[r²SCAN] Si7C (I-42m): volume = 17.1 Å³ per atom
[HSE06] V4Co4SiGe3 (P-43m): volume = 13.2 Å³ per atom
[HSE06+D3(BJ)] ZrSHCl (R3m), uniaxial strain ε = -1.2% along [1-100]: volume = 15.9 Å³ per atom
[PBEsol] Mg2MnHgTe4 (P3m1) (remark: not the ground state): volume = 32.9 Å³ per atom
[HSE06] Ta4Mo (R-3m): volume = 17.5 Å³ per atom
[rVV10] K2Na2GeO4 (C2/m): volume = 15.1 Å³ per atom
[r²SCAN] Zn2SiO4 (Cmmm): volume = 9.6 Å³ per atom [experimental value: Zn2SiO4 (R-3): volume = 12.52 Å³/atom (diffraction)]
[HSE06] RbHS (R3m): volume = 27.5 Å³ per atom
[MS1] Mo2TaSi3 (Amm2): volume = 14.6 Å³ per atom
[PET-MAD-S 1.6 (machine-learned potential)] LiAsF6 (Fm-3m): volume = 13.2 Å³ per atom
[r2SCAN+D3(BJ)] GaSF (R3m), at 2 GPa: volume = 18.0 Å³ per atom
[r²SCAN] TaPtIn (F-43m): volume = 20.1 Å³ per atom